formula	space group	experimental value	method	result
Ca2TiF6	P-3m1	-	HSE06	computed minimum vertical gap between the valence and conduction bands 3.38 eV
Na2GdAcTe4	Cccm	-	r2SCAN+rVV10	mean atomic volume 33.8 Å3/atom
BeAl2O4	P-4	BeAl2O4 (Pnma): volume 8.16 Å³/atom (diffraction)	PBE	mean atomic volume 8.5 Å3/atom
Na2ScInBr6	P-3	-	r2SCAN+rVV10	total magnetic moment per atom 0.00 μ_B/atom
Ag2Nb4O11	Cm	Ag2Nb4O11 (Cc): volume 12.12 Å³/atom (diffraction)	r²SCAN	mean atomic volume 13.2 Å3/atom
Ti3Re3Si2B	P-62m	-	PBE	E_f -0.73 eV per atom
BaFe4Ge4	P4/mmm	-	r²SCAN	mean atomic volume 21.2 Å3/atom
trigonal Mg3As2	-	Mg3As2 (Pn-3m): volume 22.70 Å³/atom (diffraction)	HSE06	mean atomic volume 21.2 Å3/atom
marcasite-type OsAs2	-	-	r²SCAN	E_f -0.28 eV per atom
TlIn5S8	C2/m	-	r²SCAN	total magnetic moment per atom 0.00 μ_B/atom
RuBr3	Pmmn	-	HSE06	computed minimum vertical gap between the valence and conduction bands 1.33 eV
InCrF5	C2/c	-	r2SCAN+U+rVV10	mean atomic volume 14.3 Å3/atom
MnRuO4	P21/c	-	HSE06	Eg^HSE06 1.33 eV
LaBC5	Cmcm	-	r²SCAN	E_f -0.26 eV per atom
CaBi3O4Te2	Amm2	-	r²SCAN	E_f -1.35 eV per atom
Ti2GeN	P63/mmc	-	r²SCAN	ρ_calc 5.94 g/cc; atomisation energy per atom 5.81 eV per atom; density of states at the Fermi level 0.49 per eV per atom